First-principles data

Bi₅ClSr₈ (I4̄); hybrid DFT (HSE06); calculated band gap: 0.9 eV
chalcopyrite CuGaTe₂, temperature: 300; hybrid DFT (HSE06); lattice thermal conductivity along the c axis at room temperature (BTE, HSE06): 10.28 W/m·K; vs lab value: thermal conductivity 5.5 W/(m K) (polycrystal, 97% dense, 300 K, absolute steady-state method)
(213̄7)-oriented Co₂Fe₅ surface (R3̄m); r2SCAN+rVV10; surface energy per unit area: 3.2 J/m²
Ga₂NiSc (Cmcm); DFT (r2SCAN); volume: 15 Å^3/atom; vs lab value: volume 15.59 Å³/atom (diffraction)
ZnPt3O6 (Cmmm); DFT (r2SCAN); formation energy per atom: -0.9 eV atom⁻¹
CrO₆TeY (P3̄1c); DFT (r2SCAN); volume: 12 Å^3/atom
ilmenite NaO₃Sb (R3̄); r2SCANh; volume: 13 Å^3/atom; vs lab value: volume 12.92 Å³/atom (diffraction)
Ba₂Ni₃O₇Y (Pmmm); DFT (r2SCAN); magnetic moment: 0.0 μB per atom
Ag₂AlGaO₄ (P3̄m1); hybrid DFT (HSE06); calculated direct gap Eg^dir: 3.84 eV; theoretical density: 6.78 g cm⁻³; signed distance to the hull of all other phases (positive above): 9 meV per atom
(101)-oriented Cu₃La₄Sb₈ surface (I4̄2m); DFT (r2SCAN); vacuum work function: 3.7 eV
GeO₅SnSr (P1̄), gap: G0W0; the Bethe-Salpeter equation (on r2SCAN's bands, from G0W0's gap); calculated first bright exciton energy (based on the G0W0 gap): 5.20 eV
InPS₄ (I4̄); hybrid DFT (HSE06); magnetic moment: 0.0 μB per atom
(010)-oriented Mg₃N₄W surface (Pmn2₁); DFT (r2SCAN); ionization energy: 4.8 eV
Ga₂InSb₃ (Cc); r2SCAN+rVV10; phonon thermal conductivity κph in the direction where it is highest, from the Boltzmann equation with r2SCAN at room temperature: 14.14 W/m·K
(101)-oriented CuGaHg₂S₄ surface (I4̄); DFT (r2SCAN); surface energy per unit area: 0.5 J/m²
BaSb₂Sn (I4/mcm); r2SCAN+rVV10; shear modulus: 21 GPa; Young modulus: 53 GPa
(211)-oriented GaNi₆Si surface (Fm3̄m); DFT (r2SCAN); surface energy per unit area: 2.3 J/m²
CoSc₂ (I4/mcm); G₀W₀@r2SCAN; inelastic lifetime τ of 2 eV electrons in the G0W0 approximation: 3.24 fs; G₀W₀ IMFP for 2 eV electrons: 0.6 nm; G₀W₀ IMFP for 5 eV electrons: 0.2 nm; G0W0 quasiparticle lifetime of holes 2 eV below the Fermi level: 4.0 fs; inelastic mean free path (IMFP) of 2 eV holes from G₀W₀: 0.4 nm
Zn4SeS3 (P-43m); hybrid DFT (HSE06); calculated direct gap Eg^dir: 3.03 eV; calculated band-gap energy (incl. SOC): 2.97 eV
CFe₄Ga₂Mn₂ (P4/mmm); DFT (r2SCAN); shear modulus: 62 GPa; Young modulus: 159 GPa
BeNa₂O₄Si (P2₁/c); DFT (r2SCAN); phonon thermal conductivity κph in the direction where it is highest, from the Boltzmann equation with r2SCAN at room temperature: 4.83 W/m·K
BFe₂Ni (Pnma); DFT (r2SCAN); theoretical density: 7.72 g cm⁻³; signed distance to the hull of all other phases (positive above): 73 meV per atom; cohesive energy Ec: 5.18 eV atom⁻¹; total density of states (TDOS) at EF: 0.49 per eV per atom
CdGeIn₂N₄ (I4̄2m), start: HSE06; G₀W₀@HSE06; min. Eg^dir (G0W0, HSE06 start): 1.47 eV; minimum direct gap minus fundamental gap (G0W0 on HSE06): 0.00 eV
Al₃GaP₄ (P4̄3m); a model fitted to full electron-phonon transport (PBEsol, on bands fitted to HSE06's, with spin-orbit coupling); p-type PF_max (averaged over directions, model fitted to full electron-phonon matrix elements): 26 μW/(cm K²)